Simulation summary

1. Ba₄N₂HCl (R3̄m): PET-MAD-S 1.6 (machine-learned potential) Hill-averaged shear modulus G_H 21.15 GPa, polycrystalline Young's modulus (Hill) 53.45 GPa, elastic constant C11 66.16 GPa, elastic constant C12 25.19 GPa, elastic constant C13 22.07 GPa, elastic constant C33 67.77 GPa
2. SrMg2P2 (P-3m1): PET-OMAD-S (machine-learned potential) Hill-averaged shear modulus G_H 40.00 GPa, polycrystalline Young's modulus (Hill) 96.18 GPa, elastic constant C11 107.9 GPa, elastic constant C12 34.42 GPa, elastic constant C13 28.61 GPa, elastic constant C33 88.50 GPa
3. Cd₆PtAg (Amm2): PET-OMat-S (machine-learned potential) Hill-averaged shear modulus G_H 21.39 GPa, polycrystalline Young's modulus (Hill) 58.20 GPa, Poisson's ratio (Voigt–Reuss–Hill average) 0.360, polycrystalline longitudinal elastic wave velocity v_l 3.214 km s⁻¹, transverse sound velocity v_t of the polycrystalline aggregate 1.501 km s⁻¹, Debye temperature Θ_D from the average sound velocity 181.3 K
4. ZrV₄Mo (F4̄3m): PET-MAD-S 1.6 (machine-learned potential) Hill-averaged shear modulus G_H 58.07 GPa, polycrystalline Young's modulus (Hill) 154.8 GPa, elastic constant C11 241.0 GPa, elastic constant C12 111.0 GPa, elastic constant C44 53.86 GPa, Poisson's ratio (Voigt–Reuss–Hill average) 0.333
5. rock-salt tin monotelluride (Fm3̄m): PET-OMAD-S (machine-learned potential) Hill-averaged shear modulus G_H 21.67 GPa, polycrystalline Young's modulus (Hill) 55.76 GPa, elastic constant C11 123.2 GPa, elastic constant C12 3.70 GPa, elastic constant C44 9.21 GPa, Poisson's ratio (Voigt–Reuss–Hill average) 0.286; vs observed: shear modulus = 20.8 GPa (isotropic average of measured elastic constants), Young's modulus = 51.2 GPa (ultrasonic pulse echo), C11 = 112.5 GPa (298 K), C12 = 2.1 GPa (298 K), C44 = 11.72 GPa (298 K), Poisson's ratio = 0.267 (isotropic average of measured elastic constants)
6. BaRaSe₂ (P4/mmm), superlattice with 1/1 periodicity: PET-MAD-S 1.6+D3(BJ) (machine-learned potential) Hill-averaged shear modulus G_H 23.60 GPa, polycrystalline Young's modulus (Hill) 58.34 GPa, Poisson's ratio (Voigt–Reuss–Hill average) 0.236, polycrystalline longitudinal elastic wave velocity v_l 3.442 km s⁻¹, transverse sound velocity v_t of the polycrystalline aggregate 2.022 km s⁻¹, Debye temperature Θ_D from the average sound velocity 199.4 K
7. Sr₂HgO₃ (R3̄m): MACE-MPA-0 (machine-learned potential) Hill-averaged shear modulus G_H 23.05 GPa, polycrystalline Young's modulus (Hill) 61.91 GPa, elastic constant C11 95.47 GPa, elastic constant C12 39.75 GPa, elastic constant C13 40.61 GPa, elastic constant C33 181.4 GPa
8. CdZn₂Se₂Te (P3m1): GGA-PBEsol Hill-averaged shear modulus G_H 20.19 GPa, polycrystalline Young's modulus (Hill) 53.78 GPa, elastic constant C11 81.25 GPa, elastic constant C12 37.22 GPa, elastic constant C13 35.65 GPa, elastic constant C33 102.2 GPa
9. LaPt5Al2 (I4/mmm): PET-OMat-S (machine-learned potential) Hill-averaged shear modulus G_H 48.60 GPa, polycrystalline Young's modulus (Hill) 131.6 GPa, elastic constant C11 213.7 GPa, elastic constant C12 122.0 GPa, elastic constant C13 121.5 GPa, elastic constant C33 194.1 GPa
10. La₂AgCu (Amm2): PET-OMat-S (machine-learned potential) Hill-averaged shear modulus G_H 9.45 GPa, polycrystalline Young's modulus (Hill) 26.55 GPa, Poisson's ratio (Voigt–Reuss–Hill average) 0.405, polycrystalline longitudinal elastic wave velocity v_l 2.921 km s⁻¹, transverse sound velocity v_t of the polycrystalline aggregate 1.168 km s⁻¹, Debye temperature Θ_D from the average sound velocity 131.4 K
11. BeMgSn₂Sb₄ (I4̄2m): GGA-PBEsol Hill-averaged shear modulus G_H 21.21 GPa, polycrystalline Young's modulus (Hill) 55.08 GPa, elastic constant C11 68.91 GPa, elastic constant C12 35.16 GPa, elastic constant C13 36.24 GPa, elastic constant C33 58.67 GPa
12. YAlSi₂O₇ (C2): MACE-MPA-0 (machine-learned potential) Hill-averaged shear modulus G_H 72.48 GPa, polycrystalline Young's modulus (Hill) 188.1 GPa, Poisson's ratio (Voigt–Reuss–Hill average) 0.298, polycrystalline longitudinal elastic wave velocity v_l 8.137 km s⁻¹, transverse sound velocity v_t of the polycrystalline aggregate 4.368 km s⁻¹, Debye temperature Θ_D from the average sound velocity 647.3 K